## columbite ferrous niobate
hybrid DFT (HSE06) results
V/N: 11.5 Å3/atom
measured: volume 11.43 Å³/atom (diffraction)

## lead uranate (Pbcm, #57)
hybrid DFT (HSE06) results
computed direct gap E$_{g}$^dir: 3.09 eV
computed band gap including spin-orbit coupling: 2.71 eV

## GdCoSi(001) (P4/nmm, #129)
DFT (r2SCAN) results
surface energy σ: 0.69 J/m2

## stannite Cu$_{2}$ZnSiTe$_{4}$
DFT (r2SCAN) results
remark: no self-trapped carrier was found
self-trapping energy of the hole polaron: 0.00 eV

## BaZnPF (P4/nmm, #129)
DFT (r2SCAN) results
remark: no self-trapped carrier was found
self-trapping energy of the hole polaron: 0.00 eV

## Nb$_{2}$WMo (Fm-3m, #225)
DFT (r2SCAN) results
density ρ: 11.54 g cm⁻³
energy relative to competing phases: 16 meV atom⁻¹
E$_{coh}$ per atom: 6.70 eV/atom
density of states at the Fermi level: 0.53 per eV per atom

## CsYSe$_{4}$ (P4/nbm, #125)
DD-RSH-CAM with spin-orbit coupling results
computed band-gap energy: 1.65 eV

## scheelite-type sodium yttrium double molybdate (I-4, #82)
hybrid DFT (HSE06) results
computed direct gap E$_{g}$^dir: 4.69 eV
computed band gap including spin-orbit coupling: 4.66 eV

## MnAm$_{2}$N$_{3}$ (Immm, #71)
DFT (r2SCAN) results
shear modulus G: 98 GPa
elastic modulus (E): 245 GPa

## SbSe$_{2}$ (C2/m, #12)
HSE06+D3 results
E$_{f}$: -0.24 eV/atom

## Ag2ZnSnTeSe3 (Cm), neutral Zn vacancy, Zn-rich
r2SCAN+rVV10 results
formation energy: 2.01 eV

## BaLaCuTe$_{3}$ (Cmcm, #63)
DFT (r2SCAN) results
E$_{f}$: -1.54 eV/atom

## Ti2Mo4Si5 (Ibam)
DFT (r2SCAN) results
elongation of the Wulff shape: 1.06
equilibrium crystal shape (ECS) flatness: 1.069
percentage of total facet area from the dominant form in the equilibrium morphology: 20 %
Wulff-averaged surface energy: 2.25 J/m2
ΔE$_{f}$ (5 nm particle): -0.322 eV/atom
Wadell sphericity of the Wulff polyhedron: 0.97

## ZrRhSb(100) (F-43m, #216)
DFT (r2SCAN) results
surface energy σ: 1.78 J/m2

## Sc$_{2}$Al (P6$_{3}$/mmc, #194)
DFT (r2SCAN) results
remark: the magnetic order is undecided
maximum magnetic moment on an individual atom: 0.32 Bohr magnetons
magnetization: 0.14 T
spin polarization ratio at the Fermi energy (absolute value): 54 %
energy of the lowest non-ferromagnetic order relative to the ferromagnetic state: 2 meV per magnetic atom

## Zr$_{3}$Te$_{2}$ (I4/mmm, #139)
r2SCAN+rVV10 results
minimum anti-site pair energy: 2.97 eV